We ran PBE+D3 on alpha-Si3N4 (space group P31c) (-2% biaxial strain in the (0001) plane) and found that its computed smallest direct gap is 5.011 eV. In experiments on unstrained Si3N4 (P31c), the optical gap is 5.6 eV (powder, diffuse reflectance edge).
When tantalum niobium vanadium oxide (TaNbV2O10) (space group Pm) is calculated with revPBE, the computed smallest direct gap is 1.766 eV.
We ran TPSS on chromium hafnium titanium nitride (Cr2HfTiN4) (space group P2/m) (under +2.4% shear between [100] and [010]) (remark: doubtful) and found that its density of states within about 0.2 eV of the Fermi level is 0.243 states/eV per atom, its spin polarisation near the Fermi level is -77.85 % and its largest spin moment on one atom is 2.335 μB.
We ran vdW-DF-cx on tungsten nitride (WN) (space group P63mc) and found that its density of states within about 0.2 eV of the Fermi level is 0.685 states/eV per atom, its mean Fermi velocity is 3.634 10⁵ m/s and its energy relative to the NiAs type structure is 184.5 meV/atom.
We ran PBE on strontium scandium lead oxide (SrSc2PbO6) (space group R32) and found that its density is 5.865 g/cm³, its mean distance to the nearest neighbour is 2.112 Å, its lattice constant a is 5.744 Å, its lattice constant c is 14.29 Å and its mean distance from the Pb site to its 3 nearest neighbours is 2.134 Å.
We ran PBE on In3BP4 (space group Pm) and found that its density is 4.489 g/cm³, its mean distance to the nearest neighbour is 2.283 Å, its lattice constant a is 6.519 Å, its lattice constant b is 3.926 Å, its lattice constant c is 6.926 Å and its β of the conventional cell is 90.14 °.
We ran HSE03 on barium calcium titanium oxide (BaCaTi2O6) (space group I-42m) and found that its computed band gap is 3.28 eV.
We ran PBEsol on Zr2AlC MAX phase (-3% (0001) biaxial strain) and found that its computed band gap is 0.00 eV.
We ran WC on Pt2Co2GeSi3 (space group Pm) and found that its density of states within about 0.2 eV of the Fermi level is 0.255 states/eV per atom.
We ran PET-OMat-S (machine-learned potential) on tungsten molybdenum nitride (WMo3N2) (space group Imm2) (+1.6% (100) biaxial strain) and found that its volume is 12.6 Å³/atom.
We ran PET-MAD-S 1.6 (machine-learned potential) on Ge3Si3N8 (space group Pm) (-1.5% uniaxial strain along [010]) and found that its volume is 11.2 Å³/atom.
We ran HSEsol on a sheet of GeSc2Te4 and found that its ionization potential is 5.78 eV.
We ran SevenNet-0 (machine-learned potential) on zinc tin telluride (ZnSn3Te4) (space group Pm-3m) and found that its volume is 30.5 Å³/atom.
We ran r2SCAN on zirconium niobium tantalum silicide (ZrNb2TaSi8) (space group C222) and found that its volume is 15.0 Å³/atom.
We ran r2SCAN+D3(BJ) on tausonite (SrTiO3) (+3% (001) biaxial strain) and found that its volume is 12.3 Å³/atom. As measured, unstrained SrTiO3 (Pm-3m) has a volume of 11.91 Å³/atom (diffraction).
We ran BLYP on β-Zr2N2S and found that its computed smallest direct gap is 1.737 eV.
We ran PBEsol on filled skutterudite LaFe4P12 (+0.75% (001) biaxial strain) and found that its energy relative to the unstrained cell is 1.922 meV/atom and its mean in-plane stress, positive in tension is 2.957 GPa.
We ran PET-OMat-S (machine-learned potential) on B20 RuSi and found that its longitudinal speed of sound in a polycrystal is 6.165 km/s, its transverse speed of sound in a polycrystal is 3.276 km/s and its elastic Debye temperature is 460.5 K.
When Ge3Sn (space group P-4m2) is calculated with LDA, the volume is 25.4 Å³/atom.
We ran LDA on AgLi3 (space group P63/mmc) and found that its computed band gap is 0.00 eV.
When demicheleite-(Br) (BiSBr) (uniaxial strain ε = +2.25% along [010]) is calculated with PBE+D3(BJ), the lattice constant a is 8.135 Å, the lattice constant b is 4.145 Å, the lattice constant c is 9.584 Å, the density is 6.596 g/cm³, the mean distance to the nearest neighbour is 2.765 Å and the shortest distance from Bi to its first shell of neighbours is 2.623 Å. Experiment gives BiSBr (Pnma) a = 8.02, b = 4.01, c = 9.7 Å (diffraction, on the paper's own axes). Experiment gives unstrained BiSBr (Pnma) a density of 6.83 g/cm³ (298 K, X-ray).
We ran PBEsol on PbSb2O6-type SrSb2O6 (space group P-31m) (uniaxial strain ε = -2% along [0001]) and found that its electron effective mass is 0.40 m_e.
When Zn2STe (space group R3m) is calculated with HSE06, the computed smallest direct gap is 1.297 eV.
When chromium niobium oxide (CrNbO4) (space group Cmcm) is calculated with PBEsol (remark: not the ground state), the largest spin moment on one atom is 2.739 μB.
When Ag3Cu3Sn2 intermetallic (space group Pm) (-1.5% (001) biaxial strain) is calculated with PBEsol, the density of states within about 0.2 eV of the Fermi level is 0.279 states/eV per atom, the energy relative to the unstrained cell is 3.731 meV/atom and the mean in-plane stress, positive in tension is -2.358 GPa.
We ran PBE on Sc3Ga2AlN6 (space group Cm) and found that its lattice constant a is 11.75 Å, its lattice constant b is 3.375 Å, its lattice constant c is 7.824 Å, its density is 4.183 g/cm³, its mean distance to the nearest neighbour is 1.987 Å and its β of the conventional cell is 99.57 °.
We ran PBE+U on V3NiP4O16 (space group Pm) and found that its volume is 11.8 Å³/atom.
When FeCo6Pt intermetallic (space group P4/mmm) (+1.5% (110) biaxial strain) is calculated with SCAN, the magnetic moment is 1.78 μB/atom.
When Sr4IBr7 (space group Cm) (using the Ca4IBr7 cell parameters) is calculated with r2SCAN (remark: doubtful), the hole mass (harmonic mean over directions) is 2.312 m_e.
When Na3VO4 (space group I-42m) is calculated with LDA, the electron effective mass is 2.03 m_e.
We ran PBE on Ga5AlSb6 (space group P3m1) and found that its volume is 30.0 Å³/atom.
When strontium copper indium oxide (Sr2Cu3InO7) (space group Pmmm) (P = 4 GPa) is calculated with PBE, the density of states within about 0.4 eV of the Fermi level is 0.255 states/eV per atom.